Calculated properties

Formula	Space group	Method	Remark	Result	observed
monoclinic Li2In2SiSe6	Cc, No. 9	vdW-DF-cx	-	a 12.641 Å; lattice parameter b 7.344 Å; c 12.602 Å; lattice parameter β 110.05 degrees	a = 12.621, b = 7.379, c = 12.58 Å (single crystal, 296 K, single-crystal diffraction, on the paper's own axes)
rhombohedral Ag5IO6	R-3c, No. 167	r²SCAN+rVV10	-	a 5.849 Å; c 32.521 Å	a = 5.937, c = 32.147 Å (diffraction)
eskolaite (Cr2O3)	-	DFT (PBE)	-	a 4.939 Å; c 13.817 Å	a = 4.957, c = 13.584 Å (corundum)
cubic Pd2ZrGa	Fm-3m, No. 225	r²SCAN+D4	-	a 6.395 Å	a = 6.375 Å (polycrystal, powder XRD)
hexagonal MnPtGa	P63/mmc, No. 194	SCAN	-	a 4.297 Å; c 5.544 Å	a = 4.334, c = 5.583 Å (single crystal, 300 K, single-crystal X-ray diffraction)
trigonal Pt2Al3	P-3m1, No. 164	vdW-DF-cx	-	a 4.210 Å; c 5.204 Å	a = 4.207, c = 5.173 Å (Ni2Al3 type, powder XRD with LaB6 standard)
spinel ZnFe2O4	-	DFT (PBEsol)	-	a 8.067 Å	a = 8.441 Å (diffraction)
orthorhombic In2Te3	Imm2, No. 44	PBE0	-	a 4.411 Å; lattice parameter b 13.318 Å; c 6.336 Å	-
Ti2InC MAX phase	-	revPBE	-	a 3.161 Å; c 14.308 Å	a = 3.133, c = 14.1 Å (211 MAX phase, hexagonal, powder, 300 K, synchrotron XRD)
orthorhombic CsSnI3	Pnma, No. 62	DFT (r2SCAN)	it relaxed far from the starting structure	a 8.866 Å; lattice parameter b 12.431 Å; c 8.581 Å	a = 10.35, b = 4.763, c = 17.684 Å (300 K, X-ray diffraction, on the paper's own axes)
orthorhombic La3CuO2S3	Pnma, No. 62	PBE+D3	-	a 13.945 Å; lattice parameter b 3.906 Å; c 12.420 Å	a = 14.032, b = 3.934, c = 12.521 Å (diffraction, on the paper's own axes)
Hf2SnC MAX phase	P63/mmc, No. 194	DFT (r2SCAN)	-	a 3.337 Å; c 14.360 Å	a = 3.32, c = 14.388 Å
chalcopyrite AgGaS2	I-42d, No. 122	RPBE	-	a 5.872 Å; c 10.713 Å	a = 5.754, c = 10.295 Å (diffraction)
monoclinic MnB4	P21/c, No. 14	revPBE+D3	-	a 5.363 Å; lattice parameter b 5.318 Å; c 5.398 Å; lattice parameter β 114.77 degrees	a = 5.476, b = 5.367, c = 5.502 Å (monoclinic, Peierls-distorted, single crystal, 300 K, P21/c setting, single-crystal X-ray diffraction, on the paper's own axes)
B20 PdGa	-	r²SCAN0	-	a 4.876 Å	a = 4.897 Å (295 K, Guinier powder X-ray diffraction)
chalcopyrite ZnSiAs2	-	BLYP	-	a 5.772 Å; c 11.256 Å	a = 5.612, c = 10.887 Å (chalcopyrite, single crystal, 300 K, X-ray Bond method)
NASICON-type RbTi2(PO4)3	-	HSEsol	-	a 8.289 Å; c 23.397 Å	a = 8.29, c = 23.53 Å (295 K, diffraction)
cubic ScPd	Pm-3m, No. 221	vdW-DF3-opt2	-	a 3.281 Å	a = 3.283 Å (diffraction)
wittichenite (BiCu3S3)	-	DFT (r2SCAN)	-	a 6.826 Å; lattice parameter b 7.626 Å; c 10.365 Å	a = 6.716, b = 7.723, c = 10.395 Å (diffraction, on the paper's own axes)
tetragonal Ca12Al14O33	I-4, No. 82	rVV10	-	a 12.098 Å; c 11.997 Å	-
orthorhombic Ag8SiS6	-	DFT (PBE)	it relaxed far from the starting structure	a 15.170 Å; lattice parameter b 7.589 Å; c 10.703 Å	a = 15.024, b = 7.428, c = 10.533 Å (diffraction, on the paper's own axes)
orthorhombic BaMgF4	Cmc21, No. 36	vdW-DF2	-	a 4.204 Å; lattice parameter b 14.821 Å; c 5.950 Å	a = 4.126, b = 14.518, c = 5.821 Å (orthorhombic BaZnF4 type, single crystal, Cmc21 setting, single-crystal diffraction data from literature, on the paper's own axes)
alpha-SrSiO3	C2/c	r²SCAN+rVV10	-	a 12.280 Å; lattice parameter b 7.114 Å; c 10.868 Å; lattice parameter β 111.55 degrees	a = 12.305, b = 7.129, c = 10.861 Å (single crystal, single-crystal diffraction, on the paper's own axes)
orthorhombic ZnGeN2	Pna21	DFT (r2SCAN)	-	a 5.455 Å; lattice parameter b 6.434 Å; c 5.195 Å	a = 5.454, b = 6.441, c = 5.194 Å (diffraction, on the paper's own axes)